LDA predicts that C2H6Zn (P21/c) (P = 8 GPa) has a calculated minimum vertical band gap of 4.304 eV.
r2SCAN+D3(BJ) predicts that GaSb2Se (R3m) has a cell volume per atom of 27 Å3/atom.
In the lab, AgGaO2 (Pna21) shows a volume of 13.59 Å³/atom (293 K, diffraction). optB88-vdW predicts that alpha-AgGaO2 (R-3m) has a cell volume per atom of 13 Å3/atom.
PBEsol gives Al2Co3Ti2 (R3m) a cell volume per atom of 13 Å3/atom.
PBEsol+DMFT predicts that In2Ni3Te2 (C2/m) (biaxial ε_∥ = +0.5%, (100) plane) has a largest screened d-shell local moment in the paramagnetic phase of 0.058 μB, a largest instantaneous d-shell magnetic moment of 0.964 μB and a quasiparticle mass enhancement of 1.223.
PBEsol predicts that IrAsS (Pmn21) has a cell volume per atom of 17 Å3/atom.
r2SCAN gives Sr2RhZn (P21/m) a shortest Rh–X distance (X any atom) of 2.508 Å.
PBEsol predicts that HgNiF6 (R-3) has a cell volume per atom of 13 Å3/atom.
MACE-MPA-0 (machine-learned potential) gives Mo3Si5C8 (P3m1) a bulk modulus of 173 GPa.
When unstrained ZnCu2SiS4 (Pmn21) is measured, the volume is 18.26 Å³/atom (296 K, diffraction). HSE06 gives wurtz-stannite ZnCu2SiS4 (+0.75% uniaxial deformation along [001]) a cell volume per atom of 18 Å3/atom.
rSCAN predicts that CuAlSiTe4 (I-4) (remark: doubtful) has a hole effective mass (harmonic mean over directions) of 0.383 mₑ.
AM05 gives BaCa2Sn (Cmcm) (-0.8% biaxial strain in the (001) plane) a mean density of states in a window of roughly ±0.2 eV centred on E_F of 0.645 states/eV per atom, an energy difference ΔE with respect to the unstrained lattice of 0.784 meV/atom and an avg. in-plane stress (+ = tension) of -0.348 GPa.
PBEsol gives Al2Fe3Mn (Cmmm) a net magnetic moment μ of 0.3 μ_B/atom.
r2SCAN+D3(BJ) predicts that Sn3Hf2Se10 (C2/m) has a lattice parameter along the a axis of 14.03 Å, a b-axis length of 3.786 Å, a unit cell dimension c of 14.75 Å, a mass density of 6.374 g cm⁻³, an average distance from each atom to its closest neighbor of 2.683 Å and a β (conventional cell) of 92.02 degrees.
PBEsol predicts that AgCo4Ti5 (P4/mmm) has a mean density of states in a window of roughly ±0.2 eV centred on E_F of 1.173 states/eV per atom and a max. atomic spin moment m_s of 0.595 μB.
HSE06 predicts that Ru2Bi3ScO9 (C2/m) (P = 20 GPa) has a net magnetic moment μ of 0.1 μ_B/atom.
PBEsol predicts that ordered W0.25Mo0.75 (P2/m) has a min. optical phonon freq. at Γ (imag. as negative) of 140.7 cm-1.
r2SCAN-L gives PdTa2Sb3 (P-4m2) a formation energy per atom of -0.1 eV atom⁻¹.
HSE06 predicts that Cs2SiF6 (Fm-3m) has a calculated minimum vertical band gap of 9.394 eV.
OFR2 gives V5Te2 (I4/mmm) a mean density of states in a window of roughly ±0.2 eV centred on E_F of 0.974 states/eV per atom.
HSE06 gives a sheet of CrAsS4 (on the lattice of CrPS4) a max. atomic spin moment m_s of 2.992 μB.
vdW-DF2 gives NiPt2Ti3Si3 (Cc) (remark: doubtful: it includes the strain energy of another functional's geometry) a total-energy difference E − E(ordered Imm2) of 0.169 meV/atom.
HSE06 predicts that Bi2O2S (Pnnm) (biaxial ε_∥ = +0.5%, (100) plane) has a cell volume per atom of 18 Å3/atom.
SevenNet-l3i5 (machine-learned potential) gives Sc2MgO (R-3m) an elastic stiffness constant C44 of 41.57 GPa, a Poisson's ratio (Hill) of 0.318, a polycrystalline longitudinal elastic wave velocity v_l of 7.551 km s⁻¹, a transverse acoustic velocity v_T in polycrystalline form of 3.902 km s⁻¹ and a θ_D from elastic constants of 503.1 K.
WC predicts that orthorhombic MgSiN2 (Pna21) (P = 6 GPa) has a CBM effective mass of 0.38 mₑ.
PBEsol predicts that Rb2FeBr5 (I4mm) (remark: not the ground state; doubtful: the gap is so narrow that the bands may be inverted) has a CBM effective mass of 4.39 mₑ.
TASK gives Pb2Si7C (R3m) (with the lattice vectors of Sn2Si7C) a mean density of states in a window of roughly ±0.2 eV centred on E_F of 0.117 states/eV per atom.
r2SCAN gives TiBaS4 (C2/c) (+2% (100) biaxial strain, out-of-plane dimension fixed) a calculated band gap E_g of 1.6 eV.
HSEsol predicts that TiGa7 (Fm-3m) has a calculated band gap E_g of 0.0 eV.
r2SCAN gives Ag2CdCl4 (C2/m) (on the lattice of K2CdCl4) (remark: doubtful) a hole effective mass (harmonic mean over directions) of 1.095 mₑ.
PBEsol predicts that In4Au2LuY (Amm2) has a mean density of states in a window of roughly ±0.2 eV centred on E_F of 0.402 states/eV per atom.
PBEsol gives Sn3HfS6Se2 (C2) a calculated band gap E_g of 0.2 eV.